Benchmark for C8H8CdN4S2 (C2/c)

Volume. Experiment gives 12.18 Å³/atom (150 K, diffraction). Calculations give 11.8 Å³/atom with r²SCAN+rVV10.